Q: What does r2SCAN give for half-Heusler TiPdGe (biaxial ε_∥ = +1.5%, (110) plane)?
A: The calculated density is 7.142 g/cm3, the mean nearest-neighbor separation is 2.566 Å, the minimum distance from Pd to its nearest neighbors is 2.565 Å, the largest Pd–ligand distance in the first coordination shell is 2.592 Å and the perpendicular strain ε_⊥ along the (110) normal is -1.328 %.

Q: What does PET-OMAD-S (machine-learned potential) give for trigonal lithium aluminum telluride [P-3m1, trigonal]?
A: The cell volume per atom is 23 Å3/atom.

Task: estimate the OFR2 result for trigonal HfTaGaC [P-3m1, trigonal] (biaxial ε_∥ = +0.5%, (11-20) plane).
Answer: electronic density of states near the Fermi level (within about 0.2 eV) 0.290 states/eV per atom

Task: estimate the rVV10 result for monoclinic Mo2TiTe6 [C2/m, monoclinic].
Answer: cell volume per atom 27 Å3/atom

Task: estimate the r2SCAN result for orthorhombic Li5NBr2 [Immm, orthorhombic] (external pressure of 4 GPa).
Answer: static k value 7

Q: What does PBEsol give for CsAuMgTe2 [Cmme]?
A: The CBM effective mass is 0.35 m0.

Task: estimate the r2SCAN result for CaRu2Sb2 [I4/mmm].
Answer: room-temperature resistivity 23 μΩ-cm

Q: What does PBEsol give for orthorhombic Ga2AlP3 [Pmm2, orthorhombic]?
A: The minimum optical phonon frequency ω_min at the Γ point (imaginary modes negative) is 72.89 1/cm, the lattice thermal conductivity (κ_xx + κ_yy + κ_zz)/3 at 300 K is 39.70 W/mK and the direction-averaged lattice contribution to the thermal conductivity at 300 K with every element isotopically pure is 40.63 W/mK.

Task: estimate the MACE-MPA-0 (machine-learned potential) result for trigonal Mg6Au2Pd [P-3m1, trigonal].
Answer: elastic stiffness c44 11.62 GPa, VRH Poisson's ratio 0.361, longitudinal wave velocity of the polycrystalline aggregate 3.553 km s⁻¹, polycrystalline transverse sound velocity 1.655 km s⁻¹ and Debye temperature Θ_D from the average sound velocity 209.0 K

Q: What does HSE06 give for orthorhombic Cu2CdTiS2Se2 [Fmm2, orthorhombic]?
A: The heat of formation is -0.8 eV atom⁻¹.

Q: What does r2SCAN give for L10 VIr [P4/mmm, tetragonal] (biaxial ε_∥ = -0.5%, (100) plane)?
A: The c lattice constant is 3.622 Å, the calculated density is 14.90 g/cm3, the mean nearest-neighbor separation is 2.650 Å, the minimum distance from Ir to its nearest neighbors is 2.650 Å, the largest Ir–ligand distance in the first coordination shell is 2.747 Å and the perpendicular strain ε_⊥ along the (100) normal is 0.335 %.
In experiments on unstrained VIr (P4/mmm), a = 2.748, c = 3.651 Å (diffraction).

Task: estimate the HSE06 result for monoclinic ordered Ga0.25Sc0.25In0.5N [Cm, monoclinic] (biaxial ε_∥ = +2%, (100) plane).
Answer: lattice constant a 10.44 Å, b 3.259 Å, c lattice constant 5.637 Å, calculated density 7.048 g/cm3, mean nearest-neighbor separation 2.209 Å and minimum distance from N to its nearest neighbors 2.151 Å

Task: estimate the HSE06 result for Sc3Se2S [Immm].
Answer: computed VBM–CBM gap 0.0 eV

Task: estimate the HSEsol result for Zn4SSeTe2 [Cm] (remark: without LO-TO splitting).
Answer: top zone-centre optical mode 305 1/cm

Task: estimate the PET-OMat-S (machine-learned potential) result for tetragonal SrRuIrSi2 [I-4m2, tetragonal].
Answer: K_0 93 GPa

Task: estimate the HSE06 result for Ba2ZrGeO6 [Fm-3m] (on the lattice of Ba2ZrSnO6).
Answer: computed VBM–CBM gap 4.6 eV

Q: What does r2SCAN give for MgZn3S2Se2 [Pm]?
A: The cell volume per atom is 22 Å3/atom.

Task: estimate the MACE-MPA-0 (machine-learned potential) result for monoclinic BaPO3 [C2/m, monoclinic] (remark: without LO-TO splitting).
Answer: top zone-centre optical mode 870 1/cm

Q: What does HSE06 give for orthorhombic Zr2NbSb [Ama2, orthorhombic]?
A: The electronic density of states near the Fermi level (within about 0.2 eV) is 0.998 states/eV per atom.

Q: What does HLE16 give for tetragonal K2SrSnS4 [I-42m, tetragonal] (biaxial ε_∥ = -4.5%, (001) plane)?
A: The mean clamped-ion dielectric constant is 3.879, the zero-frequency electronic refractive index (directional average) is 1.970 and the signed birefringence (n_ε − n_ω) is 0.097.

Q: What does SCAN+rVV10 give for tetragonal AgAuAl2Se4 [I-4, tetragonal] (remark: doubtful: it includes the strain energy of another functional's geometry)?
A: The heat of formation is -0.6 eV atom⁻¹.

Q: What does rev-vdW-DF2 give for SrCaZnAs2 [Cmc21]?
A: The hole effective mass (harmonic mean over directions) is 0.212 m0.

Task: estimate the r2SCAN result for cubic chromium monogermanide [P2_13, cubic] (biaxial ε_∥ = +0.5%, (001) plane).
Answer: computed VBM–CBM gap 0.0 eV

Q: What does SG4 give for rhombohedral CsRb2TlCl6 [R3, rhombohedral]?
A: The K_0 is 13 GPa.